Simulation summary

When the Pt_Ni defect (next to 6 Al and 7 Ni) in Al₃Ni₅ (Cmmm) (1 in 20) is calculated with r2SCAN, the lattice parameter a is 6.643 Å, the unit-cell parameter b is 7.416 Å, the cell length c is 3.742 Å, the average bond length at the dopant site (13 nearest neighbors) is 2.626 Å and the atomic volume change ΔΩ/Ω0 is 1.617 %.
When the Cd_Al defect (8-fold site) in Al₆Cu₃Ni₂Co (Cmmm) (4.17% Cd) is calculated with PBEsol, the lattice parameter a is 5.908 Å, the unit-cell parameter b is 17.31 Å, the cell length c is 2.887 Å, the average bond length at the dopant site (8 nearest neighbors) is 2.636 Å and the atomic volume change ΔΩ/Ω0 is 0.988 %.
We ran PBEsol on Bi substituting for Mn in MnO (R-3m) (under -3.6% of biaxial strain in the (0001) plane, 1 in 14) and found that its lattice parameter a is 3.033 Å, its cell length c is 7.904 Å, its average bond length at the dopant site (6 nearest neighbors) is 2.349 Å and its atomic volume change ΔΩ/Ω0 is 4.024 %.
We ran r2SCAN on the Sn_Zn defect in ordered Mg₀.₆₂₅Zn₀.₃₇₅ (P6₃/mcm) (1 in 12) and found that its lattice parameter a is 8.048 Å, its cell length c is 5.566 Å, its average bond length at the dopant site (11 nearest neighbors) is 3.026 Å and its atomic volume change ΔΩ/Ω0 is 2.125 %.
When InGa2P2Sb (Cm) is calculated with HSE06, the lattice parameter a is 13.59 Å, the unit-cell parameter b is 4.120 Å, the cell length c is 5.843 Å, the calculated density is 4.910 g/cm³, the mean nearest-neighbour (NN) spacing is 2.442 Å and the angle between the a and c axes of the conventional cell is 115.1 °.
We ran PBEsol on strontium digermanide (Pnma) and found that its lattice parameter a is 8.697 Å, its unit-cell parameter b is 6.447 Å and its cell length c is 11.04 Å. In experiments on it, a = 8.74, c = 11.24 Å (on the paper's own axes).
When the Zn_Cu defect in Cu₄SrAs₂ (P4₂/mnm) (1 in 16) is calculated with r2SCAN, the lattice parameter a is 7.654 Å, the cell length c is 3.942 Å, the average bond length at the dopant site (9 nearest neighbors) is 2.683 Å and the atomic volume change ΔΩ/Ω0 is 1.046 %.
When ZrSnS₃ (Pnma) is calculated with r2SCAN, the lattice parameter a is 9.468 Å, the unit-cell parameter b is 3.744 Å and the cell length c is 14.09 Å. In the lab, it shows a = 9.188, b = 3.717, c = 13.839 Å (295 K, diffraction, on the paper's own axes).
We ran PBEsol on the Zn_Pt defect in Pd₅PtLa₂ (Pbam) (1 in 4) and found that its lattice parameter a is 5.853 Å, its unit-cell parameter b is 11.71 Å, its cell length c is 4.189 Å, its average bond length at the dopant site (12 nearest neighbors) is 2.930 Å and its atomic volume change ΔΩ/Ω0 is 0.102 %.
When Sc substituting for Ir in IrGe4 (P3121) (1 in 6) is calculated with r2SCAN, the lattice parameter a is 6.229 Å, the cell length c is 8.066 Å, the average bond length at the dopant site (8 nearest neighbors) is 2.804 Å and the atomic volume change ΔΩ/Ω0 is 2.881 %.
We ran r2SCAN on Y2Au (Pnma) and found that its lattice parameter a is 7.141 Å, its unit-cell parameter b is 4.978 Å, its cell length c is 8.926 Å, its calculated density is 7.846 g/cm³, its mean nearest-neighbour (NN) spacing is 2.895 Å and its shortest interatomic contact is 2.882 Å. Measurements on it find a = 7.115, b = 4.933, c = 8.908 Å (293 K, diffraction, on the paper's own axes).
When Ga substituting for Cd (site 3 of 3) in MgCd3Zn4O8 (Pm) (1 in 6) is calculated with r2SCAN, the lattice parameter a is 5.803 Å, the unit-cell parameter b is 3.362 Å, the cell length c is 10.78 Å, the average bond length at the dopant site (4 nearest neighbors) is 1.879 Å and the atomic volume change ΔΩ/Ω0 is -1.542 %.
We ran PBEsol on In₅CN₄ (I4/m) and found that its lattice parameter a is 7.396 Å, its cell length c is 4.670 Å, its calculated density is 8.348 g/cm³, its mean nearest-neighbour (NN) spacing is 2.313 Å and its N–neighbour distance averaged over the 6 closest atoms is 2.337 Å.
When the Ag_Pd defect (next to 2 Pd, 6 Ru and 4 Ta) in Pd₃Ru₃Ta₂ (Pmmm) (1 in 12) is calculated with r2SCAN, the lattice parameter a is 3.910 Å, the unit-cell parameter b is 4.014 Å, the cell length c is 7.559 Å, the average bond length at the dopant site (12 nearest neighbors) is 2.780 Å and the atomic volume change ΔΩ/Ω0 is 0.411 %.
When Cu₂Pt (P3̄m1) is calculated with r2SCAN, the lattice parameter a is 2.684 Å, the cell length c is 12.54 Å, the calculated density is 13.69 g/cm³, the mean nearest-neighbour (NN) spacing is 2.574 Å and the shortest interatomic contact is 2.501 Å.
When S substituting for O (site 8 of 9) in CaGeO3 wollastonite (P-1) (1 in 18) is calculated with HSE06, the lattice parameter a is 7.432 Å, the unit-cell parameter b is 7.642 Å, the cell length c is 8.151 Å, the average bond length at the dopant site (2 nearest neighbors) is 2.220 Å and the atomic volume change ΔΩ/Ω0 is 1.961 %.